Within DFT (r2SCAN), tetragonal Nb6HgAl intermetallic in P4/nmm is found to have a volume of 18 Å^3/atom.
Within r2SCAN+rVV10, orthorhombic CsAg2VS4 (cesium silver vanadium sulfide) in Ama2 is found to have a volume of 27 Å^3/atom.
Within DFT (r2SCAN), monoclinic Nb3Rh8Pd5 intermetallic in C2/m is found to have a volume of 15 Å^3/atom.
Within hybrid DFT (HSE06), monoclinic GdTiNbO6 (gadolinium titanium niobium oxide) in P21/c is found to have a volume of 13 Å^3/atom.
Ca24IrSb7(BO3)8 in P-3m1 was studied in r2SCANh, where its volume equals 18 Å^3/atom.
Experimentally, BaRuO3 (R-3m) has a volume of 13.78 Å³/atom (diffraction). Within DFT (r2SCAN), hexagonal BaRuO3 (barium ruthenium oxide) in P63/mmc is found to have a volume of 14 Å^3/atom.
Within r2SCAN+rVV10, Hf2Te in C2/m is found to have a volume of 23 Å^3/atom.
triclinic F36MgPt6Sr4Zn in P1 was studied in r2SCAN0, where its volume equals 15 Å^3/atom.
orthorhombic Ni2RhSi6 (nickel rhodium silicide) in Immm was studied in DFT (r2SCAN), where its volume equals 14 Å^3/atom.
tetragonal Cu2O4SiZn in I-42d was studied in hybrid DFT (HSE06), where its volume equals 13 Å^3/atom.
Within revTPSS, rhombohedral Ti3Pt2C2 (titanium platinum carbide) in R-3m is found to have a volume of 12 Å^3/atom.
Within DFT (r2SCAN), rhombohedral Ge3Mo3NiSi in R3 is found to have a volume of 15 Å^3/atom.
Within r2SCAN+rVV10, orthorhombic TiGa23Al8Sb32 (titanium gallium aluminum antimonide) in Cmm2 is found to have a volume of 29 Å^3/atom.
Within r2SCAN+U, rhombohedral AlCr3LiO8V in R3m is found to have a volume of 10 Å^3/atom.
Within DFT (r2SCAN), Na2SnSe2 in P2/c is found to have a volume of 28 Å^3/atom.
As measured, CaCN2 (R-3m) has a volume of 14.54 Å³/atom (diffraction). CaCN2 in P63/mmc was studied in r2SCAN+rVV10, where its volume equals 14 Å^3/atom.
Within DFT (r2SCAN), tetragonal HgBeF4 (mercury beryllium fluoride) in I41/a is found to have a volume of 11 Å^3/atom.
Within r2SCAN+rVV10, monoclinic KNa3Ga4Te8 (potassium sodium gallium telluride) in C2 is found to have a volume of 32 Å^3/atom.
Within r2SCAN+rVV10, orthorhombic AcNbO4 (actinium niobium oxide) in Pnma is found to have a volume of 14 Å^3/atom.
In the lab, Tl2O (R-3m) shows a volume of 22.51 Å³/atom (diffraction). hexagonal Tl2O (thallium oxide) in P63/mmc was studied in r2SCAN+rVV10, where its volume equals 22 Å^3/atom.
Within DFT (r2SCAN), cubic MgTaRuIr intermetallic in F-43m is found to have a volume of 15 Å^3/atom.
Within DFT (r2SCAN), Ca5Y2O8 in C2/m is found to have a volume of 15 Å^3/atom.
Experiment gives LiBeSb (P63mc) a volume of 16.78 Å³/atom (diffraction). Within r2SCAN+rVV10, cubic LiBeSb (lithium beryllium antimonide) in F-43m is found to have a volume of 17 Å^3/atom.
Experimentally, InF3 (R-3c) has a volume of 15.19 Å³/atom (diffraction). rhombohedral InF3 (indium fluoride) in R-3c was studied in DFT (r2SCAN), where its volume equals 15 Å^3/atom.
tetragonal BeGe3HfSeZr in P4/nmm was studied in DFT (r2SCAN), where its volume equals 17 Å^3/atom.
triclinic Zr5Ti4N10 (zirconium titanium nitride) in P-1 was studied in DFT (r2SCAN), where its volume equals 11 Å^3/atom.
Within DFT (r2SCAN), SrMnHf2S6 in C2/m is found to have a volume of 25 Å^3/atom.
When Hg2OCl (C2/c) is measured, the volume is 20.13 Å³/atom (diffraction). Hg2OCl in P2/c was studied in r2SCAN+rVV10, where its volume equals 21 Å^3/atom.
As measured, BiNbO4 (P-1) has a volume of 13.55 Å³/atom (diffraction). monoclinic BiNbO4 (bismuth niobium oxide) in P2/c was studied in DFT (r2SCAN), where its volume equals 13 Å^3/atom.
monoclinic AcH12Ho3O12 in Cm was studied in DFT (r2SCAN), where its volume equals 9 Å^3/atom.
rhombohedral As2S9 in R32 was studied in r2SCAN+rVV10, where its volume equals 31 Å^3/atom.
Within DFT (r2SCAN), LiBa3AlSb2Se2 in P2/m is found to have a volume of 33 Å^3/atom.